Ba3LaO4 [I4/mmm] by HSE → calculated band gap 0.00 eV
MnRuIrGe [F-43m], (110) surface, 8.5 Å film by PBEsol+DMFT → calculated band gap 0.00 eV
Cs2VOF5 [I4mm], (100) facet, 6.2 Å thin film by AM05 → calculated band gap 3.00 eV
BaTlSb [P63mc] by HSE → calculated band gap 1.14 eV
KGdS2 [R-3m], (11-20) facet, 8.1 Å thin film by r²SCAN → calculated band gap 2.61 eV [measured: KGdS2 (R-3m): band gap = 3.76 eV (doped, band edge in photoluminescence excitation)]
Zr2Zn3 [Fdd2], (100) facet, 9.3 Å thin film by GGA-PBEsol → calculated band gap 0.00 eV
Y4NbN5 [I4], (110) facet, 5.3 Å thin film by HSE → calculated band gap 0.00 eV
Mg3SeS2 [Pm] by MS1 → calculated band gap 3.88 eV
PdZrWSe6 [Cm] by HSEsol → calculated band gap 0.00 eV
In3Ga2Te5 [I4/mmm] by r2SCAN+SOC → calculated band gap 0.00 eV
FeZn2 [Cmcm], (110) facet, 10.2 Å thin film by HSE → calculated band gap 0.00 eV
La2Ni3MnSi4 [P-4m2] by HSE → calculated band gap 0.00 eV
RuPt4Pd [P4/mmm], (110) surface, 5.8 Å film by r2SCAN+D3(BJ) → calculated band gap 0.00 eV
CuAg3Pb2Te6 [P1] by HSE → calculated band gap 0.00 eV
MgSc5Ir4 [P4/mmm], (110) facet, 8.9 Å thin film by HISS → calculated band gap 0.00 eV
PtNi3 [C2/m] by PBEsol+SOC → calculated band gap 0.00 eV